We ran vdW-DF3-opt2 on massicot (PbO) and found that its V/N is 20 Å³ per atom. In the lab, it shows a volume of 19.08 Å³/atom (diffraction). When TaKTeO<sub>6</sub> (Imma) is calculated with HSE, the V/N is 15 Å³ per atom. When SnGa<sub>2</sub>ZnAs<sub>4</sub> (I-42m) is calculated with r2SCAN+rVV10, the V/N is 24 Å³ per atom. When Ga<sub>2</sub>CuLi<sub>4</sub>AsS<sub>8</sub> (P-42m) is calculated with r2SCAN+rVV10, the V/N is 19 Å³ per atom. We ran r²SCAN on RaPd2Sn (Pmmn) and found that its V/N is 27 Å³ per atom. We ran r²SCAN on Be<sub>4</sub>CaBaN<sub>4</sub> (P4/nbm) and found that its V/N is 12 Å³ per atom. When ReW<sub>2</sub>CsTe<sub>3</sub> (P2<sub>1</sub>/m) is calculated with r2SCAN+rVV10, the V/N is 29 Å³ per atom. When L12-ordered Ni<sub>3</sub>Co is calculated with r²SCAN, the V/N is 11 Å³ per atom. When RhNiY<sub>2</sub>As<sub>2</sub> (Pmc2<sub>1</sub>) is calculated with r²SCAN, the V/N is 18 Å³ per atom. We ran r2SCAN+U on Mg9V2O12 (C2/m) and found that its V/N is 10 Å³ per atom. When Al<sub>5</sub>Ba<sub>3</sub>KSiO<sub>12</sub>Te (P2) is calculated with r²SCAN, the V/N is 19 Å³ per atom. We ran r²SCAN on NiTaAs<sub>2</sub> (Pnma) and found that its V/N is 16 Å³ per atom. We ran r2SCAN+U+rVV10 on α-MoCs<sub>2</sub>O<sub>4</sub> and found that its V/N is 22 Å³ per atom. Experimentally, it has a volume of 23.15 Å³/atom (diffraction). We ran r²SCAN on Chevrel-phase Mo<sub>6</sub>PuSe<sub>8</sub> and found that its V/N is 21 Å³ per atom. When Hg<sub>4</sub>Cu<sub>11</sub>Ge<sub>5</sub>Te<sub>20</sub> (I-42m) is calculated with r²SCAN, the V/N is 28 Å³ per atom. When V7N6 (R-3) is calculated with r²SCAN, the V/N is 9 Å³ per atom. We ran r²SCAN on GaTlLiKF<sub>6</sub> (F-43m) and found that its V/N is 13 Å³ per atom. When Ba2RhO4 (I4/mmm) is calculated with r²SCAN, the V/N is 15 Å³ per atom. We ran r2SCAN+rVV10 on CuBC4N4 (P-43m) and found that its V/N is 15 Å³ per atom. When La<sub>2</sub>K<sub>2</sub>Se<sub>3</sub> (R-3m) is calculated with vdW-DF-cx, the V/N is 35 Å³ per atom. When YSiTe3 (P-1) is calculated with r²SCAN, the V/N is 36 Å³ per atom. When ReAl<sub>15</sub>Cu<sub>8</sub>Ag<sub>8</sub>S<sub>32</sub> (P-4) is calculated with r2SCANh, the V/N is 20 Å³ per atom. When TlTi<sub>2</sub>P<sub>3</sub>O<sub>12</sub> (R-3c) is calculated with HSE, the V/N is 13 Å³ per atom. We ran r²SCAN on ZnHg<sub>3</sub>BaTe<sub>5</sub> (P2<sub>1</sub>3) and found that its V/N is 35 Å³ per atom.